Computed values

Ag1 Cl6 Cr1 Cs2 [P3̄m1, no. 164] was studied in r2SCAN+U+rVV10, where its volumetric mass density equals 3.83 g cm⁻³ and its decomposition energy (negative if stable) equals 15 meV atom⁻¹.

Ca1 Cd1 F4 [R3̄m, no. 166] was studied in AFQMC on cohesion (against r2SCAN), where its AFQMC correction to the cohesive energy equals -0.10 eV/atom.

Within r2SCAN+D4, Br2 Cl5 P2 [R3, no. 146] is found to have a volume per atom of 31.0 Å³ per atom.

Within PBEsol+DMFT at 600 K, As2 Mn1 O6 [P3̄1m, no. 162] (double counting: following, kelvin: 600) is found to have a magnetic-ion share of the DMFT DOS at the gap edge where that share is smaller (0 if gapless or if a wide band sets the gap) of 0.0 % and a DMFT lasting moment m averaged over the Mn sites of 4.9 μ_B.

Mn2 S3 Se1 Sn1 [Amm2, no. 38] was studied in a study of an altermagnet's splitting in HSE06 (with r2SCAN's k-mesh correction), where its HSE06 mean altermagnetic band splitting equals 0.092 eV.

Within r2SCAN meta-GGA, Ga1 Mg1 Ni1 [P6₃/mmc, no. 194] (no spin) is found to have a compression modulus of 99 GPa.

Co5 Pd1 [P6̄2m, no. 189] was studied in r2SCAN meta-GGA, where its volumetric mass density equals 9.68 g cm⁻³, its decomposition energy (negative if stable) equals 67 meV atom⁻¹, its cohesive energy equals 4.56 eV/atom and its electronic density of states at the Fermi level N(E_F) equals 0.84 per eV per atom.

Within HSE06 hybrid DFT, Na3LaBi2 [P-3m1] is found to have a calculated band-gap energy of 0.85 eV.

Ba1 Eu2 O5 Ti1 [Immm, no. 71] was studied in r2SCAN meta-GGA, where its total magnetic moment per atom equals 1.56 μB/atom.

Within r2SCAN+U, Fe1 Na2 O6 Te1 [R3, no. 146] is found to have a largest local moment of 1.87 μ_B and a saturation magnetization of 0.20 T.

TlCl [Fm-3m] was studied in r2SCAN meta-GGA, where its volume per atom equals 33.3 Å³ per atom. When TlCl (Pm-3m) is measured, the volume is 29.68 Å³/atom (diffraction).

GdPdSb [P63mc] was studied in r2SCAN meta-GGA, where its volume per atom equals 22.9 Å³ per atom.

La2MgAl2 [Cmmm] was studied in r2SCAN meta-GGA, where its volume per atom equals 27.8 Å³ per atom.

Within GGA-PBE, Al4 Ni3 Sc4 Si4 [I4/mmm, no. 139] is found to have a volume per atom of 16.2 Å³ per atom.

Cd2 O17 P6 [P2₁/c, no. 14] was studied in r2SCAN+rVV10, where its volume per atom equals 13.8 Å³ per atom. When it is measured, the volume is 14.00 Å³/atom (diffraction).

Within r2SCAN meta-GGA, B1 Ga3 H16 Li4 [Cm, no. 8] is found to have a volumetric mass density of 1.75 g cm⁻³, a decomposition energy (negative if stable) of 22 meV atom⁻¹ and a cohesive energy of 2.63 eV/atom.